| compound | symmetry | system | method | remark | result | experiment |
|---|---|---|---|---|---|---|
| NbPbS2 | P63/mmc | - | LDA | - | G_VRH 29.64 GPa; isotropic Young's modulus in the Voigt–Reuss–Hill (VRH) scheme 79.79 GPa; second-order elastic constant C11 168.5 GPa; second-order elastic constant C12 53.22 GPa; second-order elastic constant C13 29.61 GPa; second-order elastic constant C33 216.4 GPa | - |
| Sc3InAl2N6 | C2 | -3% uniaxial strain along [001] | r2SCAN | - | unit-cell edge length a 5.382 Å; b lattice parameter 9.365 Å; cell length c 5.244 Å; crystal density 5.137 g/cc; mean distance to the closest neighbouring atom 2.103 Å; minimum first-shell coordination distance d_min of Al 2.025 Å | - |
| lead(II) titanate | Amm2 | - | SevenNet-l3i5+D3(BJ) (machine-learned potential) | - | ΔE (vs. Pm-3m phase) -13.91 meV per atom | - |
| ordered Mg0.5Cd0.25Zn0.25Te | R3m | - | PBE | - | cell volume per atom 33.6 Å^3/atom | - |
| tellurium-I | - | +1% biaxial strain in the (0001) plane | PBE | - | unit-cell edge length a 4.561 Å; cell length c 5.916 Å; crystal density 5.963 g/cc; mean distance to the closest neighbouring atom 2.885 Å; minimum first-shell coordination distance d_min of Te 2.885 Å; maximum first-shell Te–neighbour separation r_max 2.885 Å | unstrained Te (hexagonal-rhombohedral, metallic, P3121): density = 6.24 g/cm³; unstrained Te (trigonal, P3121): a = 4.457, c = 5.929 Å (300 K) |
| PdNiGe | P6_3/mmc | - | PBEsol | - | electronic DOS in a window of about ±0.2 eV centered on the Fermi energy 0.600 states/eV per atom | - |
| NaAgCl2 | P-3m1 | -2.25% biaxial strain in the (0001) plane | LDA | - | cell volume per atom 19.9 Å^3/atom | - |
| ordered In0.8Al0.2P0.4Sb0.6 | Imm2 | -0.5% biaxial strain in the (001) plane | MACE-MPA-0 (machine-learned potential) | - | cell volume per atom 30.4 Å^3/atom | - |
| zincblende Si0.5Ge0.5 | - | - | PBE | - | ΔE (vs. Pmma phase) 12.94 meV per atom | - |
| demicheleite-(Cl) (BiSCl) | Pnma | - | r²SCAN+D3(BJ) | - | hole eff. mass (directional harmonic avg.) 0.771 m0 | - |
| TiSnS4 | Cm | - | PBE+D3(BJ) | - | electronic DOS in a window of about ±0.4 eV centered on the Fermi energy 0.197 states/eV per atom | - |
| NaLaSn2O6 | I-42m | - | BLYP | - | ΔHf -2.04 eV/atom | - |
| L10 NiZn | P4/mmm | -1% uniaxial strain along [110] | WC | - | cell volume per atom 11.5 Å^3/atom | unstrained NiZn (P4/mmm): volume = 12.19 Å³/atom (diffraction) |
| ordered AgSe0.5S0.5 | R-3m | - | PBE+D3 | - | cell volume per atom 19.0 Å^3/atom | - |
| W4CoNi | R-3m | at 3 GPa | PBEsol | - | volume strain εV -1.201 % | - |
| CsPbBrCl2 perovskite | P4/mmm | +1.5% uniaxial strain along [001] | PBEsol | - | cell volume per atom 37.7 Å^3/atom | - |
| 1T'-tantalum(IV) telluride | C2/m | - | r²SCAN+D3(BJ) | - | electronic DOS in a window of about ±0.2 eV centered on the Fermi energy 0.363 states/eV per atom | - |
| Hf2Ti3O10 | C2/m | - | MACE-MPA-0 (machine-learned potential) | without LO-TO splitting | highest Γ-point phonon frequency 662 cm⁻¹ | - |
| ordered Ba0.5Ca0.5TiO3 | Cm | on the lattice of BaSrTi2O6 | HSE06 | - | calculated minimum direct energy gap 3.918 eV | - |
| tetragonal CsO2 | I4/mmm | at 1.5 GPa | PBE | - | calculated band-gap energy 0.00 eV | - |
| Na2CoGaO4 | C2/m | +2.4% uniaxial strain along [010], other dimensions held | PBEsol | - | strain energy 5.349 meV per atom; axial stress under uniaxial loading (tensile positive) 7.158 GPa | - |
| Pb4FeRuTa2O12 | I4/mmm | -2% uniaxial strain along [100] | PBEsol | - | cell volume per atom 12.7 Å^3/atom | - |
| NiVAs2 | Pmn21 | -1.6% uniaxial strain along [100] | PBE | - | net magnetization 0.24 Bohr magnetons per atom | - |
| CdSnO2 | P4/nmm | at 1 GPa | r²SCAN+D3(BJ) | - | electron effective mass m* 0.47 m0 | - |